At the GAM level, a cadmium substitutional on gallium (CdGa) (next to 1 Ga, 1 S and 2 Te) in a sheet of Ga2TeS (1 of 16 replaced) shows a work function φ of 5.27 eV.
At the r2SCAN+rVV10 level, the (10-10) surface of TaNiGa (P-62m) (10.9 Å film) shows a work function φ of 4.36 eV.
At the r2SCAN level, the (110) surface of Y3Ru2Au (P4/mmm, No. 123) (film 9.6 angstroms in thickness) shows a work function φ of 3.55 eV.
According to r2SCAN+SOC, the (001) surface of VPt4Pd2 (C2/m) (12.2 Å film) has a work function φ of 5.16 eV.
At the r2SCAN level, the (101) surface of Sc4ZrAg5 (P4/mmm, No. 123) (film 9.9 angstroms in thickness) shows a work function φ of 3.54 eV.
At the r2SCAN+rVV10 level, the (100) surface of Mg4RhNi (I422, No. 97) (film 9.3 angstroms in thickness) shows a work function φ of 3.49 eV.
According to r2SCAN, the (010) surface of SrPd2Sb (Pnma, No. 62) (film 10.6 angstroms in thickness) has a work function φ of 3.61 eV.
At the SCAN+rVV10 level, the (10-10) surface of MgScGa (P63/mmc, No. 194) (film 16.4 angstroms in thickness) shows a work function φ of 3.91 eV.
According to r2SCAN+SOC, the (10-10) surface of BaCa3Pd (P63/mmc, No. 194) (film 7.0 angstroms in thickness) has a work function φ of 2.59 eV.
According to r2SCAN, the (001) surface of Rb (I4/mmm) (10.7 Å film) has a work function φ of 2.11 eV. In experiments on Rb (Im-3m), the work function is 2.16 eV.
According to HISS+SOC, a (001) film of Nb8Pd (about 14 Å thick ({110} on the underlying cubic axes), with Ta for the outermost Nb) has a work function φ of 4.98 eV.
According to r2SCAN+SOC, the (100) surface of BaAgSi (Immm, No. 71) (film 8.9 angstroms in thickness) has a work function φ of 3.08 eV.
According to r2SCAN, the (010) surface of VNiGe (P21/m, No. 11) (film 12.1 angstroms in thickness) has a work function φ of 4.68 eV.
At the optPBE-vdW level, the (311) surface of NiSi2 (Fm-3m, No. 225) (film 4.9 angstroms in thickness) shows a work function φ of 4.95 eV. In experiments on NiSi2 (Fm-3m), the work function is 5.03 eV.
According to PBEsol, a (100)-oriented film of MgHfBi (thickness ≈ 11 Å, indexed as {110} in the underlying tetragonal cell, Al substituted for the outermost Mg) has a work function φ of 4.18 eV.
According to r2SCAN+SOC, the (10-10) surface of ScZr2N3 (P-3m1, No. 164) (film 8.3 angstroms in thickness) has a work function φ of 3.99 eV.
At the HSE06 level, the (0001) surface of ScIr2Ga4 (R-3m) (20.7 Å film) shows a work function φ of 3.97 eV.
At the r2SCAN level, the (100) surface of HfWSi (Pnma, No. 62) (film 13.8 angstroms in thickness) shows a work function φ of 3.36 eV.
According to r2SCAN, the (110) surface of Ta2Ru (P4/mmm) (4.5 Å film) has a work function φ of 4.49 eV.
According to PBEsol, a (010)-oriented film of OsTe2 (with a thickness of about 13 Å) has a work function φ of 4.74 eV.
According to r2SCAN, the (101) surface of Y3ScAg2 (P4/mmm, No. 123) (film 13.6 angstroms in thickness) has a work function φ of 3.41 eV.
According to PBEsol, a (11-20)-oriented film of YHf2N3 (ca. 10 Å thick, in the ordered crystal's own setting, outermost Y sites occupied by Er) has a work function φ of 3.10 eV.
According to r2SCAN+D3(BJ), the (010) surface of Ba6O5F (C2/m) (11.6 Å film) has a work function φ of 2.56 eV.
According to SOGGA, the (110) surface of CoB (I41/amd, No. 141) (film 4.1 angstroms in thickness) has a work function φ of 5.29 eV.
According to PBEsol, the (101) surface of Sc5RuAu4 (P4/mmm) (12.9 Å film) has a work function φ of 3.68 eV.
At the HSE06 level, the (100) surface of Zr3TaN2 (Cmcm) (11.4 Å film) shows a work function φ of 3.32 eV.
At the TM level, the (100) surface of LaAuZn2Ge (I4mm, No. 107) (film 8.5 angstroms in thickness) shows a work function φ of 3.53 eV.
According to PBEsol, the (100) surface of MgScHf (P4/nmm, No. 129) (film 11.1 angstroms in thickness) has a work function φ of 3.27 eV.
According to r2SCAN, the (100) surface of HoPd2Si2 (I4/mmm, No. 139) (film 4.1 angstroms in thickness) (remark: doubtful: the cell isn't fully relaxed) has a work function φ of 4.25 eV.
According to r2SCAN, the (11-20) surface of La6RhCo2 (P-31m, No. 162) (film 10.4 angstroms in thickness) has a work function φ of 2.55 eV.
At the r2SCAN level, the (101) surface of NbSn2 (I4/mcm) (6.5 Å film) (remark: doubtful: the cells may differ in a second way, such as a distortion that only some of them made, so their differences needn't come from the stated change) shows a work function φ of 4.31 eV.
At the SOGGA level, the (101) surface of Pu2Pd2In (P4/mbm, No. 127) (film 6.9 angstroms in thickness) (remark: not the ground state) shows a work function φ of 3.21 eV.